crystal  space group  case  functional  remark  result  experiment
Eu₂OsH₆  Fm3̄m, #225  -  r2SCAN  not an altermagnet  spin polarisation of the current along its most favourable direction 0.00 %; maximum altermagnetic spin splitting 0.00 eV; mean altermagnetic band splitting 0.000 eV  -
V₃CSb  Cmcm, #63  -  r2SCAN  -  B_0 125 GPa  -
Ra₃In₂O₅F₂  I4/mmm, #139  -  HSE06  -  calculated direct band gap 3.75 eV  -
HfZrO₄  I4₁md, #109  spin polarization neglected  r2SCAN  -  B_0 220 GPa  -
Li₂InBi  Fm3̄m, #225  -  r2SCAN+rVV10  -  G-modulus 24 GPa; elastic modulus (E) 58 GPa  -
Mg₃Ga₂Se₆  R3, #146  -  r2SCANh  -  E_form -1.13 eV per atom  -
Mg₂Al₂SiO₅(OH)₄  P2₁, #4  -  HSE06  -  calculated direct band gap 7.20 eV  -
ThNb2C2  C2/c  -  r2SCAN  -  volume 15.8 Å^3/atom  -
AgCuZnGeTe₄  I4̄, #82  (121) surface plane  r2SCAN+rVV10  -  specific surface energy 0.48 J m⁻²  -
Mg2VO4  I41/amd  (110) surface  r2SCAN  -  IP 4.26 eV  -
MoMnP  Pnma, #62  -  r2SCAN  -  E_form -0.50 eV per atom  -
beta-MnO2  P42/mnm  -  r2SCAN  -  D_calc 5.25 g/cm^3; energy relative to competing phases -98 meV per atom; energy of cohesion 4.98 eV per atom  density 5.06 g/cm³ (pyrolusite, from specific gravity), cohesive energy 4.4716 eV per atom (tetragonal, 0 K)
Ti2CoNi  P4/mmm  (212) surface  r2SCAN  -  specific surface energy 2.28 J m⁻²  -
K2Fe4O7  P-31m  element: Fe  PBEsol+U+V (U and V by linear response)  -  largest atomic magnetic moment from PBEsol+U+V 3.92 Bohr magnetons  -
Ba₃Bi₂TeO₉  P3̄c1, #165  -  r2SCAN  -  volume 16.5 Å^3/atom  volume 16.41 Å³/atom (diffraction)
Nb₂SbO₆F  Imma, #74  -  r2SCAN  -  net magnetic moment μ 0.00 μ_B/atom  -